Simulation summary

r2SCAN50 run on ordered Si0.25Ge0.75 (R3m, no. 160), -3% biaxial strain parallel to (0001) finished: cell volume per atom = 20.4 Å³ per atom
WC run on TaZr3C4 (Pm-3m, no. 221), at the lattice parameters of TaTi3C4 finished: mean density of states in a window of roughly ±0.2 eV centred on E_F = 0.217 states/eV per atom
DFT-PBEsol run on MgCd2Se3 (Cmc2_1, no. 36) (remark: doubtful) finished: ε(0) = 9.3
DFT-r2SCAN run on Ag2AsOF5 (Imm2, no. 44) (remark: without LO-TO splitting) finished: ω_max(Γ) = 813 1/cm
SevenNet-l3i5 (machine-learned potential) run on Ga2B2AsP3 (Pm, no. 6) finished: Debye characteristic temperature from elastic data = 466.4 K
DFT-r2SCAN run on Pd8Ga (I4/mmm, no. 139) finished: wavenumber of the lowest-lying optical phonon at the Brillouin zone centre (negative if imaginary) = 102.5 1/cm
DFT (LDA) run on Ba2H2O2ClBr (P3m1, no. 156) finished: theoretical bandgap energy = 4.23 eV
MS0 run on MgLaNi2P2 (P-3m1, no. 164), -1% biaxial strain parallel to (11-20) finished: mean density of states in a window of roughly ±0.2 eV centred on E_F = 0.421 states/eV per atom, energy relative to the unstrained structure = 2.501 meV/atom, average in-plane stress (tensile positive) = -2.511 GPa
DFT-PBEsol run on Cd2Hg2ZnSe5 (R3m, no. 160) finished: elastic constant C44 = 14.33 GPa, Poisson's ratio ν_H in the Hill approximation = 0.363, longitudinal wave speed c_L in a polycrystal = 3.361 km s⁻¹, polycrystalline transverse sound velocity = 1.560 km s⁻¹, Debye characteristic temperature from elastic data = 173.9 K
HISS run on SnGeTe4 (P-42c) (remark: doubtful: it relaxed to a cell whose proportions differ from the given one's by over 8%) finished: cell volume per atom = 36.8 Å³ per atom
DFT-r2SCAN run on scheelite-type ScVO4 (I41/a), -0.75% biaxial strain in the (001) plane finished: theoretical E_g^dir = 2.790 eV [measured: unstrained ScVO4 (I41/amd): optical gap = 3.49 eV (77 K, lowest band of the luminescence excitation spectrum)]
DFT-PBEsol run on InAl3SbAs3 (P3m1, no. 156), -3% biaxial strain parallel to (10-10) finished: cell volume per atom = 24.6 Å³ per atom